Compound & Space group & Method & Atomic volume [Å³/atom] & measured \\
\hline
Al2 Pr1 Si2 & P-3m1 & DFT (r2SCAN) & 21.3 & - \\
Ni1 P1 V1 & Pnma & DFT (LDA) & 11.0 & - \\
Ba1 Bi2 Zn1 & I4/mmm & r2SCAN+rVV10 & 31.8 & - \\
F3 Ti1 & C2/c & r2SCAN+U & 13.8 & F3 Ti1 (R-3c): volume 14.53 Å³/atom (diffraction) \\